Computed values

1. GaNiZnBa [R3m, No. 160]: GAM volume 24.9 Å³/atom
2. tetragonal yttrium niobate [I4_1/a, No. 88]: DFT-HSE06 volume 12.3 Å³/atom; vs lab value: YNbO4 (C2/c): volume 12.22 Å³/atom (diffraction)
3. Ni2Co5Mn [I4/mmm, No. 139]: DFT-PBEsol volume 10.5 Å³/atom
4. In2BC2 [I4/mmm, No. 139]: optB86b-vdW volume 13.6 Å³/atom
5. In4AgNi [P4/mmm, No. 123]: DFT-PBEsol volume 21.2 Å³/atom
6. 1T-molybdenum ditelluride [P-3m1, No. 164]: DFT (LDA) volume 24.0 Å³/atom; vs lab value: MoTe2 (P63/mmc): volume 24.96 Å³/atom (diffraction)
7. fluorine [P6_3/m, No. 176], at 1 GPa: DFT (LDA) volume 10.9 Å³/atom
8. Hg3CdTe4 [I-42m, No. 121], at 3 GPa: DFT-r2SCAN volume 33.2 Å³/atom
9. Pb2HgZnS4 [P3m1]: DFT-HSE06 volume 28.3 Å³/atom
10. PtPbO4 [I4_1md, No. 109]: DFT-PBEsol volume 12.4 Å³/atom
11. Sn2K2Se5S [P1, No. 1]: DFT-PBEsol volume 30.4 Å³/atom
12. MgCd2S3 [P3m1], -2% biaxial strain in the (0001) plane: MACE-MPA-0 (machine-learned potential) volume 24.7 Å³/atom
13. AlLaSeS [Pm, No. 6], (001) biaxial strain, ε = +0.8%: DFT-HSE06 volume 23.9 Å³/atom
14. B2 LaMg: DFT-HSE06 volume 31.4 Å³/atom; vs lab value: volume 31.17 Å³/atom (diffraction)
15. Mg2SiGeAs4 [I-4, No. 82]: DFT (LDA) volume 23.3 Å³/atom
16. NbP2 [P6/mmm]: DFT-PBEsol volume 14.3 Å³/atom